## face-centered cubic Ag
PBEsol results
density of states within about 0.2 eV of the Fermi energy: 0.263 states/eV per atom
average electron speed at the Fermi level: 14.20 10⁵ m/s

## B1 In1 P1 Sb1 [No. 160], P = 3 GPa
MACE-MPA-0 (machine-learned potential) results
atomic volume: 21.4 Å³/atom

## cubic Cs$_{2}$AgInBr$_{6}$
AM05 results
remark: doubtful: the gap is so narrow that the bands may be crossed or inverted
theoretical bandgap: 0.08 eV
observed: optical gap 2.36 eV (powder, diffuse reflectance)

## WC-type HfN
PET-MAD-S 1.6 (machine-learned potential) results
energy difference ΔE vs. the rock salt (B1) structure: 356.2 meV per atom